Computed values

Task: estimate the GGA-PBEsol result for CoNi2Cu [I-4m2, #119].
Answer: density of states within about 0.2 eV of the Fermi energy 1.085 states/eV per atom, Fermi velocity averaged over the Fermi surface 2.532 10⁵ m/s, spin polarization near the Fermi level -68.72 %, maximum spin magnetic moment on a single atom 1.664 μB, polarization-averaged intraband plasma energy 5.839 eV and unscreened plasma energy in the basal plane 6.033 eV

Task: estimate the SCAN result for AgSnN [P63mc, #186].
Answer: density of states within about 0.2 eV of the Fermi energy 0.030 states/eV per atom

Q: What does GGA-PBEsol give for PdNi3Si2 [P-3m1, #164] (at 3 GPa)?
A: The density of states within about 0.2 eV of the Fermi energy is 0.546 states/eV per atom.

Q: What does rVV10 give for PtOTe [P3m1, #156] (remark: doubtful)?
A: The density of states within about 0.2 eV of the Fermi energy is 0.106 states/eV per atom.

Q: What does GGA-PBEsol give for TaSi [Cmmm, #65]?
A: The density of states within about 0.2 eV of the Fermi energy is 0.398 states/eV per atom and the Fermi velocity averaged over the Fermi surface is 8.446 10⁵ m/s.

Task: estimate the PW91 result for Si3CGe2 [P3m1, #156] (-3% biaxial strain in the (0001) plane).
Answer: density of states within about 0.2 eV of the Fermi energy 0.203 states/eV per atom

Task: estimate the PBEsol+D3(BJ) result for SnZnTe2 [R-3m, #166] (at 2 GPa).
Answer: density of states within about 0.2 eV of the Fermi energy 0.324 states/eV per atom and Fermi velocity averaged over the Fermi surface 8.397 10⁵ m/s

Q: What does GGA-PBE give for a sheet of FeCoO4 (+3% biaxial strain in its plane)?
A: The density of states within about 0.2 eV of the Fermi energy is 0.558 states/eV per atom, the spin polarization near the Fermi level is -84.62 % and the maximum spin magnetic moment on a single atom is 1.986 μB.

Task: estimate the GGA-PBE result for NbMo2 [P-3m1].
Answer: density of states within about 0.2 eV of the Fermi energy 0.524 states/eV per atom and Fermi velocity averaged over the Fermi surface 8.074 10⁵ m/s

Q: What does PW91 give for AuIn [Cmmm] (at 1.5 GPa)?
A: The density of states within about 0.2 eV of the Fermi energy is 0.271 states/eV per atom and the Fermi velocity averaged over the Fermi surface is 12.82 10⁵ m/s.

Task: estimate the GGA-PBEsol result for NaSb [P4/mmm, #123].
Answer: density of states within about 0.2 eV of the Fermi energy 0.304 states/eV per atom and Fermi velocity averaged over the Fermi surface 11.77 10⁵ m/s

Task: estimate the GGA-PBEsol result for Fe2PtPd3Ni2 [Amm2] (+2.4% uniaxial strain along [010]).
Answer: density of states within about 0.2 eV of the Fermi energy 0.834 states/eV per atom, spin polarization near the Fermi level -60.65 %, maximum spin magnetic moment on a single atom 3.124 μB, strain energy per atom 3.677 meV atom⁻¹ and σ (uniaxial, tension positive) 3.906 GPa

Task: estimate the LDA result for SbPbO2 [P63/mmc].
Answer: density of states within about 0.2 eV of the Fermi energy 0.321 states/eV per atom

Task: estimate the WC result for Ag2Ga [P-62m, #189] (remark: doubtful).
Answer: density of states within about 0.2 eV of the Fermi energy 0.299 states/eV per atom

Q: What does LDA give for Ru6Ge2Si [P-6, #174] (+1% biaxial strain in the (0001) plane)?
A: The density of states within about 0.2 eV of the Fermi energy is 0.830 states/eV per atom, the strain energy per atom is 3.490 meV atom⁻¹ and the half-trace of the in-plane stress tensor (compression negative) is 3.877 GPa.

Q: What does BLYP give for Ta2NbWRu4 [P4mm, #99] (at 8 GPa)?
A: The density of states within about 0.2 eV of the Fermi energy is 0.936 states/eV per atom.

Task: estimate the GGA-PBE result for Ni [Im-3m, #229].
Answer: density of states within about 0.2 eV of the Fermi energy 1.642 states/eV per atom, Fermi velocity averaged over the Fermi surface 2.679 10⁵ m/s, spin polarization near the Fermi level -68.80 % and maximum spin magnetic moment on a single atom 0.577 μB
As measured, Ni (Fm-3m) has an ordered moment of 0.62 μB (for Ni, neutron scattering).

Task: estimate the GGA-PBEsol result for AlPt3 [Pm-3m].
Answer: density of states within about 0.2 eV of the Fermi energy 0.656 states/eV per atom, Fermi velocity averaged over the Fermi surface 3.856 10⁵ m/s, polycrystalline shear modulus in the Voigt-Reuss-Hill approximation 107.8 GPa, polycrystalline Young's modulus (Hill) 283.3 GPa, elastic modulus C11 361.6 GPa and elastic modulus C12 200.0 GPa

Task: estimate the r²SCAN result for CrFeBi2 [P-3m1, #164].
Answer: density of states within about 0.2 eV of the Fermi energy 0.693 states/eV per atom, Fermi velocity averaged over the Fermi surface 4.215 10⁵ m/s, spin polarization near the Fermi level -8.17 % and maximum spin magnetic moment on a single atom 3.487 μB

Task: estimate the rev-vdW-DF2 result for ordered Ta0.75Nb0.25C [Cmmm, #65].
Answer: density of states within about 0.2 eV of the Fermi energy 0.328 states/eV per atom

Q: What does revPBE give for fcc Ag?
A: The density of states within about 0.2 eV of the Fermi energy is 0.281 states/eV per atom, the Fermi velocity averaged over the Fermi surface is 13.76 10⁵ m/s, the polarization-averaged intraband plasma energy is 8.864 eV and the direction-averaged ρλ is 8.842 10⁻¹⁶ Ω m².
As measured, it has a plasma energy of 9.02 eV (Drude fit to optical data).

Task: estimate the GGA-PBEsol result for rock-salt LaP [Fm-3m, #225] (+1.5% biaxial strain in the (001) plane) (remark: doubtful).
Answer: density of states within about 0.2 eV of the Fermi energy 0.106 states/eV per atom

Q: What does optB86b-vdW give for Cs2AuPI6 [P4/mmm, #123] (remark: doubtful: the k-mesh, or the interpolation on it, may be too coarse)?
A: The density of states within about 0.2 eV of the Fermi energy is 0.165 states/eV per atom.

Q: What does SCAN give for ZrW2Mo [P2/m, #10] (+1.5% shear strain between [001] and [010])?
A: The density of states within about 0.2 eV of the Fermi energy is 0.773 states/eV per atom and the Fermi velocity averaged over the Fermi surface is 4.957 10⁵ m/s.

Task: estimate the GGA-PBE result for W3GeSi5 [Cm, #8] (+1.5% uniaxial strain along [010]) (remark: doubtful).
Answer: density of states within about 0.2 eV of the Fermi energy 0.100 states/eV per atom

Q: What does RPBE give for HfVMo2 [P2/m, #10]?
A: The density of states within about 0.2 eV of the Fermi energy is 1.118 states/eV per atom and the Fermi velocity averaged over the Fermi surface is 3.881 10⁵ m/s.

Task: estimate the r²SCAN result for Ba2MnFeO6 [P4/mmm, #123] (+1% biaxial strain in the (001) plane).
Answer: density of states within about 0.2 eV of the Fermi energy 0.110 states/eV per atom, spin polarization near the Fermi level 77.55 % and maximum spin magnetic moment on a single atom 3.136 μB

Task: estimate the r²SCAN result for VTaSi2 [Pmmm].
Answer: density of states within about 0.2 eV of the Fermi energy 0.541 states/eV per atom

Task: estimate the GGA-PBEsol result for Fe4Pd [R-3m, #166].
Answer: density of states within about 0.2 eV of the Fermi energy 0.924 states/eV per atom, spin polarization near the Fermi level -63.40 % and maximum spin magnetic moment on a single atom 2.726 μB

Task: estimate the r²SCAN result for ZrVN2 [P-6m2, #187].
Answer: density of states within about 0.2 eV of the Fermi energy 0.675 states/eV per atom and Fermi velocity averaged over the Fermi surface 3.449 10⁵ m/s

Q: What does LDA give for rutile NbO2 [P42/mnm]?
A: The density of states within about 0.2 eV of the Fermi energy is 0.518 states/eV per atom.

Q: What does r²SCAN give for RhAl4 [I4/m, #87]?
A: The density of states within about 0.2 eV of the Fermi energy is 0.321 states/eV per atom.